First-principles data

formula & symmetry & case & theory & remark & result & observed \\
\hline
C15 NbCr$_{2}$ & No. 227 & uniaxial [001] strain of -0.8% & HISS+SOC & - & theoretical band gap 0.00 eV & - \\
orthorhombic CuSn$_{3}$O$_{4}$ & No. 25 & - & DFT-HSE06 & - & theoretical band gap 0.00 eV & - \\
tetragonal ZrMoN & No. 129 & at a pressure of 12 GPa & optB88-vdW & - & density of states within about 0.2 eV of the Fermi level 0.415 states/eV per atom & - \\
MgInAlSe4 & I-4 & - & PET-OMAD-S (machine-learned potential) & - & volume 26.7 Å³/atom & - \\
rhombohedral ThNCl & No. 166 & - & DFT-r2SCAN & - & highest zone-centre vibration of the computed cell 601.4 cm⁻¹ & - \\
tetragonal AgAlSiS$_{4}$ & No. 82 & (001) biaxial strain, ε = +1% & PBEsol+SOC & - & theoretical smallest direct gap 3.015 eV & - \\
orthorhombic CGe$_{2}$Si$_{2}$ & No. 44 & - & DFT-r2SCAN & without LO-TO splitting & top optical phonon 608 cm-1 & - \\
orthorhombic AlAsO$_{4}$ & No. 65 & - & DFT-PBEsol & - & volume 9.2 Å³/atom & AlAsO4 (P3121): volume 13.68 Å³/atom (diffraction) \\
tetragonal ScPdCuGe$_{2}$ & No. 119 & - & LAK & - & density of states within about 0.2 eV of the Fermi level 0.331 states/eV per atom & - \\
rhombohedral BaZrO$_{3}$ & No. 167 & - & HSE06+BSE & - & binding energy of the lowest direct exciton 0.442 eV; refractive index at 589 nm with excitons 2.241 & - \\
tetragonal La$_{2}$FeAlO$_{6}$ & No. 87 & (001) biaxial strain, ε = +1.5% & r²SCAN+rVV10 & not the ground state & volume 11.6 Å³/atom & - \\
monoclinic NiPtCu$_{2}$ & No. 12 & - & r²SCAN+rVV10 & - & density of states within about 0.4 eV of the Fermi level 0.727 states/eV per atom; spin polarisation near the Fermi level -42.49 %; largest spin moment on one atom 0.495 μB & - \\
monoclinic K$_{2}$LiF$_{3}$ & No. 15 & - & DFT-PBEsol & - & volume 15.7 Å³/atom & - \\
tetragonal Li$_{2}$SrGeS$_{4}$ & No. 121 & - & DFT-r2SCAN & - & energy of formation -1.46 eV/atom & - \\
rhombohedral La$_{2}$Sc$_{3}$In$_{2}$N$_{7}$ & No. 160 & - & DFT-r2SCAN & doubtful & mean electronic relative permittivity 9.474; long-wavelength refractive index (mean over directions) 3.078 & - \\
Mn3Pd2PtNi6 & C2/m & - & DFT-r2SCAN & - & mean distance from Pt to its 12 nearest neighbours 2.605 Å; mean distance from Pd to its 12 nearest neighbours 2.606 Å & - \\